LaPtPdIn (R3m) by PET-OMat-S (machine-learned potential) -> energy of formation -0.86 eV per atom
TaRuNiCu (Pmmm), -0.8% biaxial strain in the (001) plane by DFT-r2SCAN -> lattice constant a 3.473 Å, lattice constant b 3.759 Å, lattice constant c 4.005 Å, density 12.84 g/cm³, mean distance to the nearest neighbour 2.559 Å, shortest distance from Cu to its first shell of neighbours 2.559 Å
GdLi$_3$As$_2$ (P$\bar{3}$m1) by DFT-r2SCAN -> volume 17.8 Å³ per atom
ordered Mg$_{0.5}$Zn$_{0.5}$O (P$\bar{4}$m2) by BLYP -> volume 12.7 Å³ per atom
InCd$_2$LiTe$_3$Se (Cm) by DFT-PBEsol -> hole mass (harmonic mean over directions) 0.251 m_e, shear modulus (Hill average) 12.73 GPa, Young's modulus (Hill average) 33.98 GPa, highest zone-centre vibration of the computed cell 344.7 cm⁻¹, energy of mixing from LiCd2InTe4 and LiCd2InSe4 in the I-42m structure 4.738 meV/atom, Poisson's ratio (Hill average) 0.334
Sc4TeSe5 (C2) by DFT-PBEsol -> energy of formation -1.58 eV per atom
CuPt$_3$Co$_2$ (P4/mmm) by PET-OMat-S (machine-learned potential) -> volume 13.6 Å³ per atom
RbCsH$_2$Te$_2$ (Pm) by DFT-PBEsol -> calculated smallest direct gap 2.331 eV
BiAgSr (I4$_1$md), pressurized to 1 GPa by DFT-PBEsol -> volume 29.7 Å³ per atom [expt.: BiAgSr (P63/mmc) at ambient pressure: volume 29.10 Å³/atom (diffraction)]
β′-MoO$_3$, under +4.5% shear between [010] and [001] by DFT-r2SCAN (remark: doubtful: the cell may not be fully relaxed) -> lowest optical phonon at the zone centre (negative if imaginary) 51.41 cm⁻¹, mean electronic relative permittivity 5.435 [expt.: unstrained MoO3 (Pnma): electronic permittivity 5 (300 K, average over directions)]
Ti2TaSn (Ama2) by DFT-PBEsol -> volume 17.6 Å³ per atom
TiHfN$_2$O (I4mm) by DFT-HSE06 -> calculated smallest direct gap 2.551 eV
L12 Pt$_3$Ti, +2% strain along [111], no Poisson relaxation by DFT-r2SCAN -> lowest optical phonon at the zone centre (negative if imaginary) 87.08 cm⁻¹
BAl$_4$As$_4$Sb (Imm2) by DFT (LDA) -> mean electron mass 0.35 electron masses
ordered ZnS$_{0.6}$Te$_{0.4}$ (R3m) by HISS+SOC -> calculated smallest direct gap 1.199 eV
Pt$_2$Co$_3$Gd (P6/mmm) by DFT-PBEsol -> density of states within about 0.4 eV of the Fermi level 1.259 states/eV per atom, spin polarisation near the Fermi level -61.22 %, highest zone-centre vibration of the computed cell 256.9 cm⁻¹, largest spin moment on one atom 6.836 μB
InAgTiZr (P4mm) by MACE-MPA-0 (machine-learned potential) -> volume 19.7 Å³ per atom
RhAu (P$\bar{6}$m2), at the lattice parameters of IrRh by DFT-HSE06 -> calculated band gap 0.00 eV
InMn$_3$C (Pm$\bar{3}$m) by DFT-HSE06 -> density of states within about 0.4 eV of the Fermi level 0.193 states/eV per atom, spin polarisation near the Fermi level 10.08 %, largest spin moment on one atom 3.886 μB
MnRuBi4 (P2/m) by DFT-r2SCAN (remark: not the ground state) -> calculated band gap 0.00 eV
Ca2S5O (C2) by DFT-r2SCAN -> mean distance from O to its nearest neighbour 1.733 Å, mean distance from S to its nearest neighbour 1.934 Å
Ta2Al (P63/mmc) by DFT-r2SCAN -> lowest optical phonon at the zone centre (negative if imaginary) 34.16 cm⁻¹
TiB$_3$N$_4$ (Pm) by r²SCAN-L -> volume 7.8 Å³ per atom
ordered SnS$_{0.75}$Se$_{0.25}$ (P4/mmm) by DFT-HSE06 -> calculated band gap 0.00 eV [expt.: SnS0.75Se0.25 (alloy, orthorhombic, Pnma): smallest direct gap 1.2 eV (film, UV-Vis transmission)]